{"compound": "AgGaSeTe", "space_group": "I212121, no. 24", "method": "r2SCAN+D3(BJ)", "theoretical smallest valence-to-conduction band gap at the same k-point [eV]": 0.763}
{"compound": "Zr3AgAu5Al3", "space_group": "Imm2, no. 44", "method": "PET-OMat-S (machine-learned potential)", "formation energy [eV atom⁻¹]": -0.5}
{"compound": "BaMg2Ge2", "space_group": "Fmmm, no. 69", "method": "WC", "DOS near EF (about ±0.4 eV) [states/eV per atom]": 0.359}
{"compound": "YScIn2N4", "space_group": "P2/m, no. 10", "system": "+1.2% (001) biaxial strain", "method": "TM", "E(ε) − E(0) [meV per atom]": 3.950, "average in-plane stress (σxx + σyy)/2 (tensile > 0) [GPa]": 4.390}
{"compound": "LaCu2P2", "space_group": "I4/mmm, no. 139", "method": "DFT-HSE06", "bulk modulus B [GPa]": 102}
{"compound": "BaPtGa3", "space_group": "I4mm, no. 107", "method": "DFT-r2SCAN", "ρph(300 K) in the ab plane [uOhm cm]": 21.38, "phonon-limited resistivity along the c axis at 300 K [uOhm cm]": 37.70, "electron-phonon coupling parameter": 0.571, "electron mean free path (EMFP) at 300 K [nm]": 6.239}
{"compound": "SrSn2N2", "space_group": "R-3m", "method": "rev-vdW-DF2", "formation energy [eV atom⁻¹]": -0.4}
{"compound": "Ag2AsPN4", "space_group": "I-4", "method": "DFT (LDA)", "me* [m_e]": 0.31}
{"compound": "AuFeI4", "space_group": "I-4, no. 82", "system": "with the lattice vectors of AgFeI4", "method": "rev-vdW-DF2", "magnetic moment per atom [Bohr magnetons per atom]": 0.8}
{"compound": "HfNb2Si2C5", "space_group": "P3m1, no. 156", "method": "DFT (LDA)", "DOS near EF (about ±0.2 eV) [states/eV per atom]": 0.348}
{"compound": "LaAu2Ag2", "space_group": "I4/mmm, no. 139", "method": "WC", "mean atomic volume [Å^3/atom]": 22}
{"compound": "Au6LiAg", "space_group": "Cmmm, no. 65", "method": "DFT-r2SCAN", "length of lattice vector a [angstrom]": 5.722, "b [angstrom]": 8.262, "lattice parameter c [angstrom]": 5.752, "crystal density [g/cc]": 15.84, "average nearest-neighbor distance [angstrom]": 2.845, "shortest center-to-vertex distance in the Ag coordination polyhedron [angstrom]": 2.861}
{"compound": "Al3NPAs", "space_group": "Imm2", "method": "DFT (LDA)", "mean atomic volume [Å^3/atom]": 17}
{"compound": "CaTa2O6", "space_group": "P4/mmm, no. 123", "method": "MACE-MPA-0 (machine-learned potential)", "shear modulus (VRH average) [GPa]": 86.15, "VRH Young's modulus [GPa]": 225.3, "c11 [GPa]": 385.8, "c12 [GPa]": 69.12, "c13 [GPa]": 108.8, "c33 [GPa]": 418.6}
{"compound": "NaCd2GaSe4", "space_group": "I-4, no. 82", "method": "PET-OMat-S (machine-learned potential)", "mean atomic volume [Å^3/atom]": 29}
{"compound": "TiNbV4", "space_group": "F-43m", "method": "DFT-PBEsol", "DOS near EF (about ±0.2 eV) [states/eV per atom]": 1.821, "shear modulus (VRH average) [GPa]": 20.34, "VRH Young's modulus [GPa]": 58.80, "c11 [GPa]": 206.9, "c12 [GPa]": 165.3, "c44 [GPa]": 20.06}
{"compound": "Mg2CoSn", "space_group": "P63/mmc, no. 194", "method": "DFT-PBEsol", "DOS near EF (about ±0.2 eV) [states/eV per atom]": 0.571}
{"compound": "ordered Ba0.5Sr0.5ScSe3", "space_group": "Cm, no. 8", "method": "MACE-MPA-0+D3(BJ) (machine-learned potential)", "minimum optical phonon frequency ω_min at the Γ point (imaginary modes negative) [cm⁻¹]": 48.41}
{"compound": "YCo4Ga", "space_group": "F-43m, no. 216", "system": "-2% strain applied along the [001] axis", "method": "DFT-HSE06", "theoretical electronic band gap [eV]": 0.0}
{"compound": "AuInTe2", "space_group": "P1", "method": "DFT-PBEsol", "mean atomic volume [Å^3/atom]": 30}
{"compound": "InO", "space_group": "I4/mmm, no. 139", "system": "+1% (001) biaxial strain", "method": "DFT-PBEsol", "E(ε) − E(0) [meV per atom]": 1.832, "average in-plane stress (σxx + σyy)/2 (tensile > 0) [GPa]": 1.707}
{"compound": "ordered Cd0.5Mg0.5S0.5Se0.5", "space_group": "Cm, no. 8", "method": "r2SCAN+D3(BJ)-ATM", "remark": "doubtful: it includes the strain energy of another functional's geometry", "formation energy [eV atom⁻¹]": -1.2}
{"compound": "RaMg2SeS2", "space_group": "Immm, no. 71", "method": "DFT-PBEsol", "minimum optical phonon frequency ω_min at the Γ point (imaginary modes negative) [cm⁻¹]": 54.79, "mean electronic dielectric constant ε∞": 5.474, "directionally averaged long-wavelength refractive index": 2.340}
{"compound": "α-SnSe", "experiment": "band gap 0.9 eV (orthorhombic)", "method": "r2SCAN+rVV10", "theoretical electronic band gap [eV]": 0.9}
{"compound": "Ti2N", "space_group": "P-3m1", "experiment": "Ti2N (I41/amd): volume 12.58 Å³/atom (diffraction)", "method": "r2SCAN+rVV10", "mean atomic volume [Å^3/atom]": 12}
{"compound": "KCdP", "space_group": "P63/mmc, no. 194", "method": "DFT-r2SCAN", "formation energy [eV atom⁻¹]": -0.5}
{"compound": "Cu2Ge", "space_group": "Fm-3m, no. 225", "method": "HISS", "DOS near EF (about ±0.2 eV) [states/eV per atom]": 0.300, "average Fermi velocity [10⁵ m/s]": 13.11}
{"compound": "ordered InAs0.8Sb0.2", "space_group": "R3m, no. 160", "system": "+0.75% strain applied along the [11-20] axis", "method": "DFT-r2SCAN", "theoretical electronic band gap [eV]": 0.0}
{"compound": "GaAl5Sb3As3", "space_group": "P3m1, no. 156", "method": "ωB97X", "theoretical smallest valence-to-conduction band gap at the same k-point [eV]": 4.687}
{"compound": "NaScPb2O6", "space_group": "R3, no. 146", "method": "MS2", "remark": "doubtful", "hole effective mass (harmonic mean over directions) [m_e]": 3.058}
{"compound": "ordered Mg0.2Hg0.8Se0.2Te0.8", "space_group": "Imm2, no. 44", "system": "under 2 GPa", "method": "DFT-r2SCAN", "longest Hg–X distance (X = first-shell neighbor) [angstrom]": 2.804, "ΔV/V [%]": -4.297}
{"compound": "TaTe4", "space_group": "P4/mcc", "system": "+1.6% uniaxial strain along [001], other dimensions held", "experiment": "unstrained TaTe4 (P4/mcc): band gap 0 eV (metallic, no gap)", "method": "optB88-vdW", "theoretical electronic band gap [eV]": 0.0}